Computed values

hexagonal vanadium diboride; DFT (PBE); volume: 8 Å³ per atom [expt.: volume = 7.82 Å³/atom (diffraction)]